First-principles data

Task: estimate the DFT (PBEsol) result for LiWO3 in R-3c.
Answer: E$_{form}$ -2.2 eV/atom

Q: What does PET-OMat-S (machine-learned potential) give for LiFe$_6$Ge$_4$ in R$\bar{3}$m (remark: not the ground state)?
A: The E$_{form}$ is -0.2 eV/atom.

Q: What does rev-vdW-DF2 give for a sheet of rhombohedral GeBiSbTe4 in R3m (1 layer)?
A: The computed smallest direct gap is 0.626 eV.
Measurements on bulk GeBiSbTe4 (trigonal, R-3m) find a band gap of 0.2 eV.

Q: What does PET-OMat-S (machine-learned potential) give for LiSr$_4$GaAs$_4$ in Cm?
A: The E$_{form}$ is -1.0 eV/atom.

Q: What does DFT (PBEsol) give for the V$_\text{Hg}^{0}$ defect in ordered Mg$_{0.75}$Hg$_{0.25}$S$_{0.75}$Se$_{0.25}$ in Pm (cell size N$_{atoms}$ = 32)?
A: The average nearest-neighbor outward relaxation at the defect site is -0.407 Å and the largest host-atom relaxation distance is 0.856 Å.

Task: estimate the DFT (PBEsol) result for WSSe in P$\bar{3}$m1.
Answer: hole eff. mass (directional harmonic avg.) 0.721 m₀

Task: estimate the DFT (PBEsol) result for an anti-rutile Ti$_2$N(001) slab (7.5 Å thick).
Answer: mean nearest-neighbour distance 1.991 Å, film thickness t from the outermost nuclear positions 5.973 Å and shortest interatomic distance 1.906 Å

Task: estimate the DFT (PBEsol) result for the Cd$_\text{Ag}$ defect (site 1 of 2) in ordered AgO$_4$I$_{0.5}$Br$_{0.5}$ in I$\bar{4}$ (dopant: Cd, 25%).
Answer: unit-cell edge length a 5.143 Å, c 12.19 Å, mean distance between the dopant and its 8 nearest neighbours 2.503 Å and relative change in volume per atom -0.592 %

Task: estimate the hybrid DFT (HSE06) result for an isolated sheet of Bi$_3$Sb$_3$Se$_5$S$_4$.
Answer: conduction band minimum below the vacuum level 4.9 eV

Q: What does DFT (r2SCAN) give for a Ge$_3$C(11$\bar{2}$0) slab in P$\bar{6}$m2 (9.0 Å thick)?
A: The mean density of states in a window of roughly ±0.2 eV centred on E$_F$ is 0.108 states/eV per atom.

Q: What does DFT (PBE) give for InAlSbAs in P3m1?
A: The E$_{form}$ is -0.2 eV/atom.

Q: What does DFT (PBEsol) give for MgAg in R$\bar{3}$m?
A: The E$_{form}$ is -0.1 eV/atom.
As measured, MgAg (Pm-3m) has a formation enthalpy of -36.9 kJ/mol (273 K, tin solution calorimetry).

Task: estimate the DFT (PBEsol) result for GaN in R$\bar{3}$m.
Answer: crystal density 5.855 g/cc, mean nearest-neighbour distance 1.743 Å and mean interatomic distance between nitrogen and its 4 nearest neighbouring atoms 1.864 Å
In experiments on GaN (wurtzite, P63mc), the density is 6.15 g/cm³.

Task: estimate the MACE-MPA-0 (machine-learned potential) result for TaW$_2$Mo$_3$ in Cmm2.
Answer: volume per atom 16 A^3/atom

Q: What does DFT (PBE) give for the (100) surface of TiWO5 in Pmn21 (3.8 Å film)?
A: The conduction band minimum below the vacuum level is 4.0 eV.

Q: What does DFT (LDA) give for the (001) surface of Li2MnCoAs2 in P-4m2 (18.7 Å film) (remark: doubtful: it includes the strain energy of another functional's geometry)?
A: The surface energy σ is 0.4 J/m2.

Q: What does vdW-DF-C09 give for LiPt$_7$ in Fm$\bar{3}$m?
A: The mean density of states in a window of roughly ±0.4 eV centred on E$_F$ is 0.968 states/eV per atom.

Task: estimate the DFT (PBE) result for a Mg$_2$Pb(111) slab in Fm$\bar{3}$m (4.0 Å thick).
Answer: conduction band minimum below the vacuum level 3.5 eV

Task: estimate the DFT (PBEsol) result for CsKAgInBr$_6$ in F$\bar{4}$3m.
Answer: highest zone-center phonon frequency of the computed cell 175.3 1/cm

Q: What does DFT (LDA) give for a TiNiS$_2$(010) slab in Imm2 (11.2 Å thick)?
A: The E$_{vac}$ − E$_F$ is 5.1 eV.

Task: estimate the DFT (PBE) result for CrAlO$_2$Cl$_2$ in Pmm2.
Answer: largest on-site spin moment 3.064 Bohr magnetons

Task: estimate the MACE-MPA-0 (machine-learned potential) result for K6CSe in C2/m.
Answer: volume per atom 47 A^3/atom

Q: What does DFT (PBE) give for the Sn$_\text{Ti}$ defect (next to 4 C and 2 N) in Ti$_2$CN in P4/mmm (substituted fraction x = 1/16)?
A: The mean density of states in a window of roughly ±0.4 eV centred on E$_F$ is 0.311 states/eV per atom.

Task: estimate the hybrid DFT (HSE06) result for the V$_\text{O}^{0}$ defect (next to 4 Cr) in a sheet of Cr$_3$AlO$_4$Cl$_4$ (cell size N$_{atoms}$ = 24) (remark: doubtful).
Answer: ionization potential 6.4 eV